Computed values

* YCoGa5 (space group P4/mmm): GGA-PBEsol density of states within about 0.2 eV of the Fermi level 0.293 states/eV per atom
* Mg2CdHg2Te5 (space group I-4m2): LDA energy of formation -0.45 eV per atom
* BiSbTe3, sheet: SCAN electron affinity 4.36 eV
* Ni2PBr (space group P-4m2): HSE06 computed band gap 0.95 eV
* SrMn2As2 (space group P-3m1), (0001)-plane biaxial strain: +2%: GGA-PBEsol (remark: not the ground state) density of states within about 0.2 eV of the Fermi level 0.842 states/eV per atom, spin polarisation near the Fermi level -29.61 %, largest spin moment on one atom 2.537 μB, energy relative to the unstrained cell 5.305 meV/atom, mean in-plane stress, positive in tension 2.208 GPa [lab value: unstrained SrMn2As2 (trigonal CaAl2Si2-type, P-3m1): ordered moment 3.6 μB (for Mn, neutron diffraction)]
* CuPt-ordered Ga0.5Al0.5As, -3% uniaxial strain parallel to [0001]: GGA-PBE mean transverse strain 0.618 %
* Nb2MoWFe8 (space group P3m1): GGA-PBEsol (remark: doubtful) volume 12.1 Å³ per atom
* ordered W0.5Mo0.5Se2 (space group P-3m1): LDA volume 19.8 Å³ per atom